Comparing methods with experiment: transverse speed of sound

### Cu3AsSe4 (I-42m)
| source | value | notes |
|---|---|---|
| lab | 2.1 km/s | 298 K, ultrasound |
| r²SCAN | 2.16 km/s | calculated |

### AgCrSe2 (R3m)
| source | value | notes |
|---|---|---|
| lab | 1.78 km/s | at room temperature, by the ultrasonic pulse-echo method |
| lab | 1.783 km/s | 295 K, ultrasonic pulse-echo |
| r2SCAN, from the elastic constants | 2.03 km/s | calculated |
| r²SCAN | 2.03 km/s | calculated |

### ringwoodite (Mg2SiO4)
| source | value | notes |
|---|---|---|
| lab | 5.78 km/s | ringwoodite, 298 K |
| lab | 5.77 km/s | ringwoodite, anhydrous |
| r²SCAN | 6.01 km/s | calculated |
| rigid-ion Morse (force field) | 5.351 km/s | calculated |
| GGA-PBEsol | 5.794 km/s | calculated |

### NaBrO3 (P213)
| source | value | notes |
|---|---|---|
| lab | 2.236 km/s | cubic, single crystal, 300 K, Hill average of single-crystal constants, adiabatic, ultrasonic pulse |
| lab | 2.235 km/s | cubic, single crystal, 298 K, Hill average of single-crystal constants, adiabatic, ultrasonic pulse |
| GGA-PBEsol | 2.3 km/s | calculated |
| GGA-PBE | 2.18 km/s | calculated |
| DFT-LDA | 2.5 km/s | calculated |